Task: estimate the HSE12+SOC result for a monoclinic LiTlZnSe₂(010) slab [C2/m, no. 12] (6.2 Å film).
Answer: electron affinity 2.9 eV

Task: estimate the DFT-HSE06 result for a neutral Te antisite on the Ti site in a sheet of GeTiTe₃ (30-atom cell).
Answer: density of states within about 0.4 eV of the Fermi level 0.066 states/eV per atom, spin polarisation near the Fermi level 35.16 %, net spin moment of the cell 6 μB and largest spin moment on one atom 1.414 μB

Task: estimate the DFT-r2SCAN result for substitutional Se on the P site (next to 1 Al and 3 Ga) in monoclinic Ga₆AlP₂As₅ [Cm, no. 8] (1 in 6).
Answer: substitution energy 0.9 eV

Q: What does DFT-HSE06 give for a trigonal CoPtCu₄(101̄0) slab [P3̄m1, no. 164] (4.5 Å film)?
A: The calculated band gap is 0.0 eV.

Task: estimate the MS1 result for PrAgPb [P63mc] (remark: not the ground state).
Answer: net moment 0.8 μB per atom

Q: What does DFT-r2SCAN give for a neutral Si antisite on the Ti site (site 1 of 3) in monoclinic Ti₃SiO₈ [Pm, no. 6] (24-atom cell, from the pure elements)?
A: The defect formation energy is 1.3 eV.

Task: estimate the DFT-r2SCAN result for trigonal Sc₃CoAl₃Sn₂ [P31m, no. 157].
Answer: density of states within about 0.4 eV of the Fermi level 0.417 states/eV per atom

Q: What does MS1 give for a L11 AuCu(112̄0) slab (12.7 Å film)?
A: The work function is 4.7 eV.

Q: What does DFT-r2SCAN give for Sr2YScAu4Zn4 [C2/m]?
A: The density of states within about 0.4 eV of the Fermi level is 0.645 states/eV per atom, the shear modulus (Hill average) is 19.74 GPa, the Young's modulus (Hill average) is 53.90 GPa, the highest zone-centre vibration of the computed cell is 200.6 cm⁻¹, the energy of mixing from SrYAu2Zn2 and SrScAu2Zn2 in the P-3m1 structure is 6.915 meV/atom and the Poisson's ratio (Hill average) is 0.366.

Task: estimate the r²SCAN+rVV10 result for substitutional Cd on the Al site in rhombohedral CrAlF₆ [R3̄, no. 148] (1 in 4).
Answer: net spin moment of the cell 11 μB and largest spin moment on one atom 2.535 μB

Q: What does DFT-HSE06 give for hexagonal HfCu₂ [P6/mmm, no. 191]?
A: The calculated band gap is 0.0 eV.

Q: What does DFT-PBEsol give for ScMnGe [I4/mmm]?
A: The lowest optical phonon at the zone centre (negative if imaginary) is 136.1 cm⁻¹.

Q: What does MACE-MPA-0 (machine-learned potential) give for a neutral Tl vacancy in orthorhombic TlCuHfSe₃ [Cmcm, no. 63] (36-atom cell, from the pure elements)?
A: The defect formation energy is 0.8 eV.

Task: estimate the DFT-r2SCAN result for a hexagonal Ba₂Ag₂AsSb(112̄0) slab [P6̄m2, no. 187] (7.0 Å film).
Answer: mean distance to the nearest neighbour 2.859 Å, distance between the film's outermost nuclei 5.203 Å and shortest distance between two atoms 2.568 Å

Q: What does r²SCAN+SOC give for the (100) surface of Nb3Al2 [P4/mbm] (7.0 Å film)?
A: The density of states within about 0.2 eV of the Fermi level is 0.849 states/eV per atom.

Q: What does MS0 give for substitutional Re on the Zn site in stannite Cu₂ZnGeS₄ (1 in 5) (remark: doubtful)?
A: The net spin moment of the cell is 0.986 μB.

Q: What does DFT-PBEsol give for MgAgAs-type TmAuSn?
A: The volume is 25 Å³ per atom.
Experiment gives it a volume of 23.86 Å³/atom (diffraction).

Task: estimate the WC result for Ag substituting for Hg in SrHgO2 [R-3m] (1 in 7) (remark: doubtful: it includes the strain energy of another functional's geometry).
Answer: substitution energy 1.4 eV

Task: estimate the PET-MAD-S 1.6 (machine-learned potential) result for a monoclinic Pb₅HgTe₆(010) slab [C2/m, no. 12] (20.3 Å film).
Answer: surface energy 0.3 J/m²

Task: estimate the PET-OMat-S (machine-learned potential) result for rhombohedral Hf₂Ta₃V₂C₇ [R3m, no. 160].
Answer: elastic constant C44 208.6 GPa and Poisson's ratio (Hill average) 0.223

Task: estimate the DFT-PBEsol result for monoclinic PbGe₃STe₃ [Cm, no. 8].
Answer: energy of formation -0.2 eV per atom

Task: estimate the DFT-PBEsol result for a (110) thin film of Rh₈Pt (about 11 Å thick ({100} on the underlying cubic axes), with Ir for the outermost Rh).
Answer: work function 5.7 eV

Task: estimate the DFT-PBEsol result for substitutional N on the Ge site (site 2 of 4) in orthorhombic SnGe₅ [C222₁, no. 20] (1 in 20) (remark: doubtful: it relaxed to a cell whose proportions differ from the given one's by over 8%).
Answer: density of states within about 0.4 eV of the Fermi level 0.148 states/eV per atom

Task: estimate the SevenNet-l3i5 (machine-learned potential) result for substitutional Mn on the Ni site in tetragonal Zr₂NiAl₈ [P4/mmm, no. 123] (1 in 4).
Answer: substitution energy 0.9 eV